When PdAg intermetallic [Pmmn, no. 59] (on the lattice of AuAg) is calculated with r²SCAN, the density of states within about 0.2 eV of the Fermi level is 0.557 states/eV per atom and the mean Fermi velocity is 4.017 10⁵ m/s.
When PtAu$_{3}$ intermetallic [C2/m, no. 12] (+1.2% biaxial strain in the (001) plane) is calculated with PBEsol, the density of states within about 0.2 eV of the Fermi level is 0.395 states/eV per atom, the mean Fermi velocity is 7.633 10⁵ m/s, the energy relative to the unstrained cell is 1.606 meV/atom and the mean in-plane stress, positive in tension is 1.422 GPa.
We ran WC on CdY$_{2}$Ag intermetallic [P4/mmm, no. 123] and found that its density of states within about 0.2 eV of the Fermi level is 0.994 states/eV per atom and its mean Fermi velocity is 2.763 10⁵ m/s.
We ran r²SCAN on Li$_{2}$BaBiP (lithium barium bismuth phosphide) [I4mm, no. 107] and found that its density of states within about 0.2 eV of the Fermi level is 0.064 states/eV per atom.
When PtNi$_{5}$ intermetallic [P4/mmm, no. 123] (on the lattice of CoNi5) is calculated with r²SCAN, the density of states within about 0.2 eV of the Fermi level is 1.227 states/eV per atom, the spin polarisation near the Fermi level is -74.79 % and the largest spin moment on one atom is 0.790 μB.
We ran MS-PBEl on ZrIrNiSi$_{2}$ (zirconium iridium nickel silicide) [I$\bar{4}$m2, no. 119] (on the lattice of ZrCoNiSi2) and found that its density of states within about 0.2 eV of the Fermi level is 0.521 states/eV per atom.
We ran r²SCAN on La$_{2}$PdCuAl$_{4}$ intermetallic [Amm2, no. 38] and found that its density of states within about 0.2 eV of the Fermi level is 0.390 states/eV per atom.
When Si$_{3}$SnO$_{6}$ [R$\bar{3}$m, no. 166] is calculated with PBEsol, the density of states within about 0.2 eV of the Fermi level is 0.200 states/eV per atom, the shear modulus (Hill average) is 76.04 GPa, the Young's modulus (Hill average) is 184.2 GPa, the Poisson's ratio (Hill average) is 0.211, the longitudinal speed of sound in a polycrystal is 6.928 km/s and the transverse speed of sound in a polycrystal is 4.193 km/s.
We ran PBEsol on Mg$_{4}$PtCu intermetallic [I422, no. 97] (remark: doubtful) and found that its density of states within about 0.2 eV of the Fermi level is 0.432 states/eV per atom.
When FeNi3Al4 [P4/mmm] (-1.2% biaxial strain in the (100) plane) is calculated with HSE06, the density of states within about 0.2 eV of the Fermi level is 0.227 states/eV per atom, the energy relative to the unstrained cell is 2.705 meV/atom and the mean in-plane stress, positive in tension is -2.910 GPa.
When Cu$_{3}$AlS$_{4}$ (copper aluminum sulfide) [I$\bar{4}$2m, no. 121] (+0.75% uniaxial strain along [001]) is calculated with HISS, the density of states within about 0.2 eV of the Fermi level is 0.552 states/eV per atom.
When ScInC [R-3m] is calculated with WC (remark: doubtful: the cells may differ in a second way, such as a distortion that only some of them made, so their differences needn't come from the stated change), the density of states within about 0.2 eV of the Fermi level is 0.315 states/eV per atom.
When Zr$_{2}$Ag$_{3}$ intermetallic [I4/mmm, no. 139] is calculated with rev-vdW-DF2, the density of states within about 0.2 eV of the Fermi level is 1.035 states/eV per atom.
When Ti$_{2}$TaW$_{5}$ intermetallic [C2/m, no. 12] (+4.5% biaxial strain in the (001) plane, other dimensions held) is calculated with PBEsol, the density of states within about 0.2 eV of the Fermi level is 0.944 states/eV per atom, the energy relative to the unstrained cell is 94.27 meV/atom and the mean in-plane stress, positive in tension is 19.38 GPa.
When NbMoVCrC$_{2}$ [P4mm, no. 99] is calculated with optB88-vdW, the density of states within about 0.2 eV of the Fermi level is 0.557 states/eV per atom.
We ran r²SCAN on LaHfNi2Ge2 [P-3m1] and found that its density of states within about 0.2 eV of the Fermi level is 0.516 states/eV per atom, its Drude plasma energy (mean over directions) is 3.460 eV, its Drude plasma energy (in the basal plane) is 3.413 eV, its Drude plasma energy (along c) is 3.552 eV, its resistivity times mean free path, ρλ (mean over directions) is 17.79 10⁻¹⁶ Ω m² and its resistivity times mean free path, ρλ (in the basal plane) is 18.26 10⁻¹⁶ Ω m².
We ran optB88-vdW on InGa$_{2}$Ge (indium gallium germanide) [Pmmm, no. 47] (remark: doubtful: the k-mesh, or the interpolation on it, may be too coarse) and found that its density of states within about 0.2 eV of the Fermi level is 0.456 states/eV per atom and its mean Fermi velocity is 8.771 10⁵ m/s.
When PdIn$_{2}$ intermetallic [I4/mcm, no. 140] (+0.8% biaxial strain in the (100) plane) is calculated with vdW-DF-cx, the density of states within about 0.2 eV of the Fermi level is 0.381 states/eV per atom.
When MgLa$_{3}$N (magnesium lanthanum nitride) [Pm$\bar{3}$m, no. 221] is calculated with PBEsol+SOC, the density of states within about 0.2 eV of the Fermi level is 0.884 states/eV per atom.
We ran LDA on Sr2Cu2GeSi [P4mm] and found that its density of states within about 0.2 eV of the Fermi level is 0.470 states/eV per atom.
When Cu$_{2}$HgGeSe$_{2}$Te$_{2}$ [Fmm2, no. 42] (-0.8% biaxial strain in the (010) plane) is calculated with r2SCAN+SOC, the density of states within about 0.2 eV of the Fermi level is 0.052 states/eV per atom.
We ran PBEsol on Nb$_{4}$TiN$_{5}$ (niobium titanium nitride) [Amm2, no. 38] and found that its density of states within about 0.2 eV of the Fermi level is 0.389 states/eV per atom, its shear modulus (Hill average) is 209.0 GPa, its Young's modulus (Hill average) is 515.5 GPa, its Poisson's ratio (Hill average) is 0.233, its longitudinal speed of sound in a polycrystal is 8.775 km/s and its transverse speed of sound in a polycrystal is 5.176 km/s.
We ran r2SCAN+SOC on Ag$_{4}$Li$_{2}$InGa intermetallic [P4/mmm, no. 123] and found that its density of states within about 0.2 eV of the Fermi level is 0.270 states/eV per atom.
As measured, YbMn2Sb2 (P-3m1) has an ordered moment of 3.6 μB (for Mn, give or take 0.1, by neutron diffraction). We ran HSE06 on YbMn2Sb2 [P-3m1] (remark: not the ground state) and found that its density of states within about 0.2 eV of the Fermi level is 0.059 states/eV per atom, its spin polarisation near the Fermi level is -35.36 % and its largest spin moment on one atom is 4.566 μB.
When ZrNi$_{5}$ intermetallic [Cmmm, no. 65] (+1.6% uniaxial strain along [010]) is calculated with AM05, the density of states within about 0.2 eV of the Fermi level is 0.999 states/eV per atom, the energy relative to the unstrained cell is 1.346 meV/atom and the uniaxial stress, positive in tension is 2.107 GPa.
We ran LDA+SOC on Ba$_{2}$PdPtGe$_{6}$ (barium palladium platinum germanide) [Amm2, no. 38] and found that its density of states within about 0.2 eV of the Fermi level is 0.335 states/eV per atom.
When YCu4Si2 [I4/mmm] is calculated with LDA, the density of states within about 0.2 eV of the Fermi level is 0.299 states/eV per atom.
We ran PBEsol on Ti$_{3}$ZnGa$_{3}$Ge$_{2}$ (titanium zinc gallium germanide) [P$\bar{6}$2m, no. 189] and found that its density of states within about 0.2 eV of the Fermi level is 0.585 states/eV per atom, its shear modulus (Hill average) is 38.12 GPa, its Young's modulus (Hill average) is 103.3 GPa, its elastic constant C11 is 170.7 GPa, its elastic constant C12 is 115.1 GPa and its elastic constant C13 is 80.85 GPa.
We ran vdW-DF3-opt1 on LaAgIn$_{5}$ intermetallic [P4/mmm, no. 123] and found that its density of states within about 0.2 eV of the Fermi level is 0.471 states/eV per atom.
We ran r²SCAN on Ti$_{2}$Al$_{3}$ intermetallic [P4/m, no. 83] and found that its density of states within about 0.2 eV of the Fermi level is 0.571 states/eV per atom.
We ran BEEF-vdW on VNb$_{2}$ intermetallic [I4/mmm, no. 139] and found that its density of states within about 0.2 eV of the Fermi level is 1.646 states/eV per atom and its mean Fermi velocity is 3.747 10⁵ m/s.
When rock-salt indium arsenide [Fm$\bar{3}$m, no. 225] is calculated with r²SCAN, the density of states within about 0.2 eV of the Fermi level is 0.543 states/eV per atom, the mean Fermi velocity is 7.924 10⁵ m/s, the Drude plasma energy (mean over directions) is 6.801 eV and the resistivity times mean free path, ρλ (mean over directions) is 9.880 10⁻¹⁶ Ω m².